Simulation summary

compound & space group & system & theory & remark & result & observed \\
\hline
Mg2PtAl & P63/mmc & - & r2SCAN+rVV10 & - & atomic volume 17.6 Å3/atom & - \\
(101) Fe2AlB2 MAB phase surface & - & - & DFT (r2SCAN) & - & specific surface energy 2.30 J m⁻² & - \\
Ti7SiO16 & Pc & - & DFT (r2SCAN) & - & ΔH_f -3.24 eV per atom & - \\
Zn2SiO4 (zinc silicate) & Pbca & Al interstitial (Al(i)) & DFT (r2SCAN) & with one Zn atom pushed out of its site & relaxation volume of one Al interstitial 25.6 Å3 & - \\
ordered Mg0.25Zn0.75S & P-43m & - & hybrid DFT (HSE06) & - & theoretical energy band gap 3.58 eV & Mg0.25Zn0.75S (alloy, P63mc): band gap = 3.95 eV (film, 300 K, optical transmission) \\
(0001) Ti3V2Si3 surface & P63/mcm & - & the study of adsorption in HSE06+D4 (starting from r2SCAN's structures) & - & energy of adsorption of hydrogen from D4-corrected HSE06 -1.52 eV; OH adsorption energy (HSE06+D4) -2.29 eV; difference in adsorption energies (H minus OH) at the HSE06-D4 level 0.77 eV & - \\
magnesite (magnesium carbonate) & R-3c & - & r2SCAN+rVV10 & - & atomic volume 9.2 Å3/atom & volume = 9.31 Å³/atom (diffraction) \\
Ti3IrN & Cmcm & - & DFT (r2SCAN) & - & ΔH_f -1.30 eV per atom & - \\
ZnAlAsTe & R3m & - & r2SCAN+rVV10 & - & atomic volume 25.2 Å3/atom & - \\
(10-11) ThAl3 surface & P63/mmc & - & DFT (r2SCAN) & - & specific surface energy 1.32 J m⁻² & - \\
Co2Ir & P63/mmc & - & DFT (r2SCAN) & - & volumetric mass density 13.99 g/cm³; E_compound − E_competing phases 41 meV per atom; atomization energy per atom 5.48 eV per atom; total DOS at the Fermi energy 0.79 per eV per atom & - \\
Sc3SbTe2 & R-3m & pair: Sb Te & a learned potential & - & ML-potential energy change for the most favourable interchange of two atoms (ML-relaxed cells, not DFT-relaxed) 0.07 eV; MLIP energy of the most stable alternative ordering relative to the crystal (smallest cells, or any cell if clearly below the crystal, relaxed with the MLIP but not DFT) 25 meV per atom & - \\
Ba8W16SiO51(TeO3)7 & Cm & - & DFT (r2SCAN) & - & magnetization M 0.00 μB/atom & - \\
(001) ZrTiPd surface & Amm2 & - & DFT (r2SCAN) & - & specific surface energy 1.72 J m⁻² & - \\
(100) Ce3PI3 surface & I4132 & - & DFT (r2SCAN) & on (100), next to Ce & DFT-r2SCAN reaction barrier for H2 dissociation starting from the free molecule and clean surface 0.307 eV; r2SCAN E_act for H2_ads dissociation 0.43 eV; r2SCAN saddle-point energy for H2 dissociation 0.31 eV; adsorption energy ΔE_ads of H2 dissociated into neighboring fragments, calculated with r2SCAN -0.23 eV & - \\
(100) Y5Te3 surface & Pnma & - & DFT (r2SCAN) & - & specific surface energy 0.78 J m⁻² & - \\
ordered Ga0.875Al0.125P & F-43m & Ni atom occupying a Ga lattice site (Ni(Ga)) & r2SCAN, against HSE06's band edges & - & acceptor ionization energy ΔE_A from the valence band edge 0.74 eV; deepest defect energy level (above the VBM or below the CBM, whichever is closer) 0.74 eV & - \\
(110) Sr2CuN2 surface & I4/mmm & - & DFT (r2SCAN) & - & specific surface energy 0.61 J m⁻² & - \\
Pt15B16As & Cm & As at infinite dilution & DFT (r2SCAN) & with the As on B & dopant heat of solution ΔH_sol 1.57 eV; dopant ΔH_sol at saturation 3.03 eV; volume change per dopant atom 10.5 Å3; E_b (solute–vacancy) 1.01 eV & - \\
(001) Tb3NS3 surface & Pnma & - & r2SCAN+D4 & - & specific surface energy 0.68 J m⁻² & - \\
Sc3Al & P63/mmc & - & DFT (PBEsol) & - & shear modulus G 45 GPa; E 110 GPa & - \\
InSiTe3 & P-31m & - & the study of doping limits (r2SCAN+rVV10, against HSE06's band edges) & - & n-type doping limit below the conduction band minimum -0.415 eV; p-type Fermi level limit above E_v -0.06 eV & - \\
Hf3Ti2Sb3 & P63/mcm & (11-22) surface & DFT (r2SCAN) & - & vacuum work function 3.80 eV & - \\
In6WO12 & R-3 & - & hybrid DFT (HSE06) & - & theoretical min. direct gap 3.72 eV & - \\